Lu4GeMo3O14 (space group R3) by r2SCAN+U => cell volume per atom 12 Å^3/atom
lutetium oxyhydride (LuHO) (space group F-43m), (331)-oriented surface by DFT-r2SCAN => specific surface energy 1.1 J/m2
hexagonal barium titanate (space group P63/mmc) by r2SCANh => ion-clamped dielectric constant 5.10, frequency of the lowest-lying optic mode at the zone centre -123 cm-1, highest zone-centre vibrational frequency including the LO shift 793 cm-1 [experiment: BaTiO3 (tetragonal perovskite, P4mm): electronic permittivity 5.3 (single crystal, ellipsometry)]
Mo3Ta(110) slab (space group P4/nmm) by DFT-r2SCAN => electron work function 4.6 eV
ScBeSi (space group P63/mmc) by phonons alone in PBEsol, at 300 K => 300 K mean free path of conduction electrons 7.4 nm
Hf2Fe4PbSr4Ba4O16Br6 (space group P-4m2) by r2SCAN+U => incompressibility 54 GPa
AlBe2CuO4 (space group P-3m1), temperature: 300, mass of: Cu, mass: 107.9 by Boltzmann equation in PET-MAD, on a structure that the potential relaxed and DFT didn't, with Cu's mass set to 107.9 => proportion of lattice thermal conductivity due to intermode tunnelling at room temperature (Boltzmann transport, ML interatomic potential, modified mass for one element) 0.00 %, 4ph share of the total scattering rate of heat-carrying phonons at room temperature (phonon BTE with an ML potential, mass substitution on one element) 5.0 %, κ-weighted median phonon MFP at room temperature with mass substitution on one element (Boltzmann transport, ML force field) 52.4 nm, κ_L along a at room temperature (MLIP + BTE, one element's mass changed) 95.46 W/m·K, κ_ph,b (300 K, BTE with an ML potential, modified mass for one atomic species) 95.46 W/m·K, c-axis lattice thermal conductivity κ_l at room temperature from Boltzmann transport with a machine-learning force field (MLFF) and a modified mass for one atomic species 37.84 W/m·K
rhombohedral lanthanum gallate (space group R-3c) by DFT-r2SCAN => net magnetization 0.0 μB/atom
ordered Ba1.5Sr1.5Ag2Te7 (space group P63/m) by DFT-HSE06 => calculated energy gap 1.2 eV
Y4Ca2Te5Cl2 (space group R-3m) by r2SCAN+rVV10 => calculated energy gap 0.0 eV
schiavinatoite (NbBO4) by PBEsol, quasi-harmonic to first order => mean linear thermal expansivity at room temperature calculated with the PBEsol functional 3.3 10⁻⁶/K, linear thermal expansivity α averaged from 300 K to 1000 K using the PBEsol functional 4.9 10⁻⁶/K, Grüneisen γ (PBEsol, 300 K) 0.92, (∂P/∂T)_V at room temperature from PBEsol 2.60 MPa/K, coefficient of linear thermal expansion parallel to the a axis at room temperature calculated with PBEsol 3.5 10⁻⁶/K, CTE along b at room temperature (PBEsol) 3.5 10⁻⁶/K
bismuth oxide (Bi2O3) (space group Fd-3m) by DFT-HSE06 => smallest HSE06 direct gap between the first and second conduction bands near the band edge (up to 5 eV) 0.00 eV
PtNiO3 (space group R-3) by r2SCAN+U => modulus of rigidity (G) 79 GPa, Young modulus 210 GPa
BeHf3B5 (space group P-62m) by DFT-PBEsol => net magnetization 0.0 μB/atom
tantalum carbide (TaC) (space group P63/mmc) by r2SCAN+rVV10 => ratio of the second-largest to the largest principal plasma energy 1, planar-surface α_s 36 %, luminous transmittance in daylight (10 nm film) 28 %, plasmonic quality factor −ε_1/ε_2 at 633 nm 0.72, R(633 nm) 69 %, difference in reflectivity between polarization directions at a wavelength of 633 nm 6 points
B1 magnesium sulfide by DFT-r2SCAN => density ρ 2.67 g/cc, formation energy with respect to competing phases -843 meV atom⁻¹, cohesive energy of the solid 4.00 eV atom⁻¹ [experiment: density 2.66 g/cm³ (NaCl type), cohesive energy 739 kJ/mol, or 3.83 eV per atom (heats of formation)]
Nb4HfO8 (space group Cmce) by r2SCANh => calculated minimum direct band gap 1.49 eV, calculated SOC-corrected band gap 1.48 eV, density ρ 7.11 g/cc, formation energy with respect to competing phases 38 meV atom⁻¹
YAl3B3O12H3 (space group R3) by r2SCAN, static, by perturbation theory => max. static d_eff (all polarizations parallel) 0.61 pm/V, powder-averaged static SHG coefficient 0.44 pm/V
Cu2RbI2Br (space group Imm2) by r2SCAN+rVV10 => cell volume per atom 31 Å^3/atom
Tc8Zr2MgSc (space group P3m1) by DFT-r2SCAN => incompressibility 210 GPa
IrOs3HoP12 (space group R-3) by DFT-r2SCAN => incompressibility 188 GPa
PdTb2BaO5 (space group Pnma), temperature: 300 by DFT-r2SCAN => isotropic average of the lattice thermal conductivity tensor at room temperature without isotopic disorder (phonon Boltzmann equation, r2SCAN meta-GGA) 1.74 W/m·K, Γ_4ph/Γ_total of heat-carrying phonons at room temperature (r2SCAN, BTE) 17.0 %, phonon MFP at 50% of cumulative κ_L at room temperature from the Boltzmann transport equation with r2SCAN 8.6 nm
Sc4GeS3 (space group Pmmm) by DFT-r2SCAN => net magnetization 0.0 μB/atom
SnInO2 (space group I4/mmm) by Meep, on r2SCAN with the gap of HSE06 => 248 nm extinction ratio as a wire-grid polarizer 31.4 dB, wire-grid transmission for the passed polarisation at 248 nm 45 %
Ga2TcGe (space group Cmce) by r2SCAN+rVV10 => net magnetization 0.0 μB/atom
ThBaTe3 (space group Pnma), temperature: 300 by Boltzmann equation in PET-MAD, on a structure that the potential relaxed and DFT didn't => orientationally averaged κ_ph at room temperature from the BTE with MLIP force constants 0.87 W/m·K, lattice thermal conductivity along the most conductive direction at room temperature from the Boltzmann transport equation with a machine-learned potential 0.98 W/m·K, phonon thermal conductivity κ_ph in the direction where it is lowest, from the Boltzmann equation with an ML potential at room temperature 0.81 W/m·K, ratio of largest to smallest principal lattice thermal conductivity at room temperature from the phonon Boltzmann equation with a machine-learnt potential 1.21, directionally averaged lattice thermal conductivity κ_L of the isotopically pure crystal at room temperature from the phonon BTE with an ML potential 0.88 W/m·K, avg. phonon linewidth/frequency (300 K, BTE, ML potential) 2.80 %
Mg3H4O (space group Cmcm) by r2SCAN+rVV10 => lattice thermal conductivity along the most conductive direction at room temperature (dispersion-corrected r2SCAN) 21.4 W/m·K
BaCo2(AsO4)2 (space group R-3) by DFT-HSE06 (remark: without scattering by spins) => BTE-calculated a-axis lattice thermal conductivity κ_L at room temperature at the HSE06 level 2.27 W/m·K, lattice thermal conductivity along the b axis at room temperature from the Boltzmann transport equation with HSE06 2.27 W/m·K, κ_L along c at room temperature (HSE06, phonon BTE) 1.04 W/m·K, orientation-averaged phonon thermal conductivity at room temperature excluding phonon-isotope scattering (BTE with the HSE06 hybrid functional) 1.86 W/m·K, largest principal value of the lattice thermal conductivity tensor at room temperature (HSE06, phonon BTE) 2.27 W/m·K
SrCuSF (space group P4/nmm), (102) surface by DFT-r2SCAN => specific surface energy 0.6 J/m2
MgPb4SeS4 (space group I4/m) by DFT-r2SCAN => ε_∞ (r2SCAN) 11.40
Re2VTa2(107) slab (space group I4/mmm) by DFT-r2SCAN => electron work function 4.5 eV
Ba4LiGe2ON5 (space group P-1), gap: G0W0, wavelength: 193, period: 100, width: 30, height: 150 by Meep, on r2SCAN with the gap of G0W0@r2SCAN => 193 nm extinction ratio as a wire-grid polarizer 44.5 dB, wire-grid transmission for the passed polarisation at 193 nm 27 %